When Ag2CuAl [P4/mmm] (at 4 GPa) is calculated with MACE-MPA-0 (machine-learned potential) (remark: without LO-TO splitting), the highest Γ-point phonon frequency is 256 cm-1. We ran LDA on CdSn3O4 [P4mm] (on the lattice of MgSn3O4) (remark: doubtful: the gap is so narrow that the bands may be inverted) and found that its mh* (harmonic average over directions) is 0.764 mₑ. We ran PBEsol+D3 on cubic LaAlO3 and found that its V/N is 11 Å³ per atom. Experimentally, it has a volume of 11.08 Å³/atom (diffraction). We ran PBE on Sm2Fe2MoGe4 [P21/c] and found that its ΔEf is -0.4 eV per atom. When a nanosheet of WReSe4 is calculated with LDA, the mean density of states in a window of roughly ±0.2 eV centred on EF is 0.374 states/eV per atom. When Ti2SiGe [P-6m2] (-0.8% biaxial strain in the (0001) plane) is calculated with LDA, the V/N is 16 Å³ per atom. When Pb2ZrTiO6 [P4mm] (-1% uniaxial strain along [001]) is calculated with HSE03, the calculated VBM–CBM gap is 3.5 eV. When zinc-blende CdS [F-43m] is calculated with r²SCAN, the effective mass of electrons is 0.15 mₑ. Experimentally, CdS (wurtzite, P63mc) has an electron mass of 0.205 m_e (single crystal, exciton magneto-absorption).